Calculated properties

- D022-Ga₃Ti [#139]: PET-OMAD-S (machine-learned potential) formation energy -0.4 eV per atom
- scandium indium nitride (ScInN₂) [#129]: vdW-DF (remark: doubtful: it includes the strain energy of another functional's geometry) formation energy -0.9 eV per atom
- cubic Laves phase Mo₂Zr: PET-OMat-S (machine-learned potential) formation energy -0.1 eV per atom; vs observed: formation enthalpy -17.4 kJ/mol (powder, high-temperature direct synthesis calorimetry)
- GaAl2AsSb2 [Cm]: LDA (remark: doubtful: it includes the strain energy of another functional's geometry) formation energy -0.2 eV per atom
- Mo-Ta-W compound MoTaW₂ [#99]: PBEsol formation energy -0.1 eV per atom
- MoWC2 [P-3m1]: PW91 (remark: doubtful: it includes the strain energy of another functional's geometry) formation energy 0.0 eV per atom
- CuBaAs [P-6m2]: LDA formation energy -0.8 eV per atom
- zirconium titanium niobium nitride (ZrTi₂NbN₄) [#99]: r2SCAN formation energy -1.7 eV per atom